Calculated properties

ThN, (001) film, about 13 Å thick; HSE06; electron work function 1.6 eV
Si2Se, neutral Si vacancy (next to 4 Si) in a sheet, 24-atom cell, Se-rich; LDA (remark: doubtful: it includes the strain energy of another functional's geometry); formation energy 2.2 eV
SrScAs (I4/mmm); PBEsol (remark: without LO-TO splitting); ω_max(Γ) 248 cm^-1
SrPtAl6 (P4/mmm), neutral vacancy on the Al sublattice (VAl) (5-fold site), periodic cell with 32 atoms; PBEsol; D(E) averaged from about 0.4 eV below to about 0.4 eV above EF 0.331 states/eV per atom
Ta2NbSi3C6 (P3m1), neutral Si-on-C antisite (site 1 of 6), 36-atom cell; HSE06; D(E) averaged from about 0.4 eV below to about 0.4 eV above EF 0.159 states/eV per atom
Y4CTe2 (C2/m), (001) surface, 21.8 Å film; r2SCAN; surface formation energy 0.5 J/m^2
U2Rh2In (P4/mbm); LDA; net magnetization 0.4 μB per atom
MgBi2Te4 (R-3m); HSE06+D3; calculated Eg 1.2 eV
Y3Cu3Sb4 (I-43d), Sb-site Ge (GeSb), 1/16 substitution; HSE06; calculated largest gap near EF 0.439 eV; calculated HOMO-LUMO gap 0.000 eV
BaPt2Cd4 (P42/mnm); LDA; D(E) averaged from about 0.4 eV below to about 0.4 eV above EF 0.366 states/eV per atom
Hf5AlPb2, film, in (101) orientation,, approx. thickness 7 Å, Bi instead of the outermost Pb; TM; D(E) averaged from about 0.2 eV below to about 0.2 eV above EF 0.947 states/eV per atom
Mg3SnSe4 (I-42m); SCAN+rVV10; formation energy from the elements -1.1 eV atom⁻¹
BiGaSe3 (P21/m); PET-OMAD-S (machine-learned potential); average volume per atom 30 Å³ per atom
BaSO4 (Pnma); PBEsol; average volume per atom 14 Å³ per atom; vs experiment: volume = 14.45 Å³/atom (diffraction)
TiNb2Ru3 (P4/mmm), (101) surface, 11.6 Å film; OFR2; D(E) averaged from about 0.2 eV below to about 0.2 eV above EF 0.662 states/eV per atom
Ta2O5 (Pmmn), Zr substituting for Ta, 12.5% Zr; PBEsol (remark: doubtful: the moment doesn't fit the electron count, so bands are partly filled on this k-mesh); calculated largest gap near EF 2.155 eV; calculated HOMO-LUMO gap 0.000 eV; vs experiment: Ta2O5 (phase not stated): band gap = 4.0 eV (n-type)
Ca3ZnAl3Ge2 (P-62m); PBEsol; lowest zone-center optical phonon frequency (negative if imaginary) 113.3 cm^-1
Ta3Ir (Pm-3n), Ta-site Ti (TiTa), 1/24 substitution; PBEsol (remark: doubtful); energy of substitution -0.3 eV
Sr4Zn2SbP3 (Cm); MACE-MPA-0 (machine-learned potential); VRH shear modulus G 20.88 GPa; E_Hill 53.89 GPa; highest phonon frequency at q = 0 for the cell used in the calculation 243.4 cm^-1; mixing enthalpy with respect to Ibam Sr2ZnSb2 and Ibam Sr2ZnP2 23.24 meV per atom; VRH Poisson's ratio 0.291; vL (polycrystal) 4.078 km/s
Nb2TiC3 (C2/m), (010) face, slab thickness = 14.0 Å; r2SCAN; mean nearest-neighbour (NN) spacing 2.151 Å; separation of the film's two opposite outermost atomic planes 12.49 Å; separation of the closest pair of atoms 2.034 Å
Sc8ZrN6 (R-3); SevenNet-l3i5 (machine-learned potential); elastic stiffness c44 36.90 GPa; VRH Poisson's ratio 0.322
Ga6Al2N5P3 (Pm), neutral vacancy on the Ga sublattice (VGa) (site 4 of 6), 32-atom supercell, referenced to the pure elements; r2SCAN (remark: doubtful); formation energy 3.2 eV
Nb6Mo5Ru (Immm), (001) face, slab thickness = 13.5 Å; HSE06 (remark: doubtful: it includes the strain energy of another functional's geometry); surface formation energy 3.0 J/m^2
Hf2Rh6C (Fm-3m), (111) face, slab thickness = 9.2 Å; PBEsol; surface formation energy 2.6 J/m^2
V5CoPt4 (P4/mmm), (110) face, slab thickness = 3.8 Å; r2SCAN; surface formation energy 2.7 J/m^2
FrTl2F7 (Cmmm), neutral Tl vacancy, 30-atom cell; HLE16; cell spin magnetic moment 2.995 μB; highest spin magnetic moment among all atomic sites 0.632 μB
AlIn3S4 (Pm); PBEsol; harmonic average of the effective mass of holes over crystal directions 0.421 m0; VRH shear modulus G 21.12 GPa; E_Hill 52.03 GPa; highest phonon frequency at q = 0 for the cell used in the calculation 414.8 cm^-1; VRH Poisson's ratio 0.232; vL (polycrystal) 3.613 km/s
In3Al2PSb4 (Cm), In-site Si (SiIn) (site 2 of 3), 1/9 substitution; HSE06; calculated largest gap near EF 0.743 eV; calculated HOMO-LUMO gap 0.000 eV
Y2Pt4Al3Ge (P-4m2), neutral Al antisite on the Pt site (AlPt) (site 2 of 3), periodic cell with 30 atoms; HSE06; D(E) averaged from about 0.4 eV below to about 0.4 eV above EF 0.343 states/eV per atom
RuBiSb (P21/c), (010) face, slab thickness = 6.8 Å; SCAN+rVV10; E_vac − E_VBM 4.7 eV
spinel TiS2, S-site Se (SeS), with 12.5% selenium; HSE06; calculated largest gap near EF 0.581 eV; calculated HOMO-LUMO gap 0.581 eV; vs experiment: undoped TiS2 (P-3m1): band gap = 0.2 eV (approximate, degenerate semiconductor)
InCdTiCl6 (P312); r2SCAN+rVV10; net magnetization 0.1 μB per atom